| Formula | Symmetry | lab value | Functional | Remark | Result |
|---|---|---|---|---|---|
| 1T-PtS2 | P-3m1 | a = 3.54, c = 5.02 Å (CdI2 type (C6)) | PBE | it relaxed far from the starting structure | lattice constant a 3.576 Å; lattice constant c 6.492 Å |
| Tl2CdSnSe4 | I-42m | a = 8.049, c = 6.857 Å (polycrystal, powder X-ray diffraction) | BLYP | - | lattice constant a 8.618 Å; lattice constant c 7.196 Å |
| V3BiPb3O12 | Cc | - | revTPSS | - | lattice constant a 10.818 Å; lattice constant b 15.294 Å; lattice constant c 9.362 Å; cell angle β 125.29 degrees |
| AlLa | Cmcm | - | vdW-DF-cx | - | lattice constant a 9.385 Å; lattice constant b 7.702 Å; lattice constant c 5.681 Å |
| Sr2V3O18Se5 | Pnma | a = 16.921, b = 10.644, c = 9.059 Å (293 K, diffraction, on the paper's own axes) | PBE+D3 | - | lattice constant a 16.687 Å; lattice constant b 10.689 Å; lattice constant c 9.085 Å |
| rock-salt YbAs | - | a = 5.698 Å (diffraction) | HSE06 | - | lattice constant a 5.794 Å |
| InTiPd2 | Fm-3m | a = 6.365 Å | BLYP | - | lattice constant a 6.564 Å |
| Ca4Al6WO16 | I-43m | a = 9.29 Å (diffraction) | PBE+U | - | lattice constant a 9.455 Å |
| NbCuK2S4 | Fddd | a = 5.585, b = 13.132, c = 23.126 Å (diffraction, on the paper's own axes) | PBE+D3 | - | lattice constant a 5.518 Å; lattice constant b 12.865 Å; lattice constant c 22.685 Å |
| Mo5Ge3 | P6_3/mcm | - | LDA | - | lattice constant a 7.329 Å; lattice constant c 5.055 Å |
| M'-YTaO4 | P2/c | a = 5.109, c = 5.296 Å (powder, synchrotron X-ray diffraction, on the paper's own axes) | vdW-DF2 | - | lattice constant a 5.207 Å; lattice constant b 5.651 Å; lattice constant c 5.404 Å; cell angle β 95.84 degrees |
| calcite-type VBO3 | - | a = 4.573, c = 14.32 Å (diffraction) | BEEF-vdW | - | lattice constant a 4.657 Å; lattice constant c 14.736 Å |
| α-AgGaO2 | R-3m | a = 2.991, c = 18.555 Å (3-layer polytype, powder XRD) | optB88-vdW | - | lattice constant a 3.021 Å; lattice constant c 18.748 Å |
| CsCl-type RuSc | - | a = 3.203 Å (diffraction) | r2SCAN0 | - | lattice constant a 3.183 Å |
| cristobalite-type BPO4 | I-4 | a = 4.341, c = 6.653 Å (H0_7) | PBE0 | - | lattice constant a 4.392 Å; lattice constant c 6.658 Å |
| NiB | Cmcm | a = 2.93 Å (oC8, on the paper's own axes) | r2SCAN | - | lattice constant a 2.917 Å; lattice constant b 7.308 Å; lattice constant c 2.964 Å |
| Heusler GaMnRu2 | Fm-3m | a = 5.992 Å (L21, 298 K) | PBE | - | lattice constant a 5.987 Å |
| orthorhombic Cs2SO4 | - | a = 8.239, b = 6.256, c = 10.937 Å (diffraction, on the paper's own axes) | PBE+D3 | - | lattice constant a 8.297 Å; lattice constant b 6.283 Å; lattice constant c 11.015 Å |
| α-Zn3P2 | - | a = 8.097, c = 11.45 Å (tetragonal) | r2SCAN+D4 | - | lattice constant a 7.995 Å; lattice constant c 11.284 Å |
| LaOBr | P4/nmm | a = 4.145, c = 7.359 Å (PbFCl type) | MS2 | - | lattice constant a 4.118 Å; lattice constant c 7.617 Å |
| Nb2CAs MAX phase | P6_3/mmc | a = 3.31, c = 11.9 Å (MAX phase) | r2SCANh | - | lattice constant a 3.335 Å; lattice constant c 11.840 Å |
| columbite-type Nb2MgO6 | - | a = 14.188, b = 5.7, c = 5.033 Å (diffraction, on the paper's own axes) | r2SCAN+D3 | - | lattice constant a 14.177 Å; lattice constant b 5.691 Å; lattice constant c 5.013 Å |
| matlockite-type BaClF | P4/nmm | a = 4.38, c = 7.23 Å (E01 type, X-ray diffraction) | r2SCAN0 | - | lattice constant a 4.394 Å; lattice constant c 7.219 Å |
| AuCdCsS2 | Cmme | a = 6.583, b = 14.055, c = 6.037 Å (diffraction, on the paper's own axes) | LDA | - | lattice constant a 6.367 Å; lattice constant b 13.469 Å; lattice constant c 6.028 Å |
| PrPt | Pnma | - | LDA | - | lattice constant a 7.275 Å; lattice constant b 4.518 Å; lattice constant c 5.657 Å |
| LiCu3TiS4 | P-43m | a = 5.506 Å (single crystal, 293 K, single-crystal X-ray diffraction) | LAK | - | lattice constant a 5.560 Å |
| Dy2Ba3P4S16 | Pbcn | a = 19.112, b = 10.265, c = 12.602 Å (293 K, diffraction, on the paper's own axes) | revPBE | - | lattice constant a 19.820 Å; lattice constant b 10.606 Å; lattice constant c 12.990 Å |
| Rh2Si | Pnma | a = 5.41, b = 3.93, c = 7.38 Å (X-ray diffraction, on the paper's own axes) | r2SCAN+D4 | - | lattice constant a 5.419 Å; lattice constant b 3.912 Å; lattice constant c 7.354 Å |
| YbTe | Fm-3m | a = 6.375 Å (rock salt) | r2SCAN0 | - | lattice constant a 6.383 Å |
| CsCl-type AlRu | - | a = 2.992 Å (diffraction) | r2SCAN-L | - | lattice constant a 2.992 Å |
| α-MoMnO4 | - | a = 10.469, b = 9.516, c = 7.143 Å (single crystal, single-crystal X-ray diffraction, on the paper's own axes) | PBE | - | lattice constant a 10.539 Å; lattice constant b 9.567 Å; lattice constant c 7.164 Å; cell angle β 106.26 degrees |
| rock-salt RbF | Fm-3m | a = 5.63 Å (NaCl structure, x-ray diffraction) | B3LYP | - | lattice constant a 5.736 Å |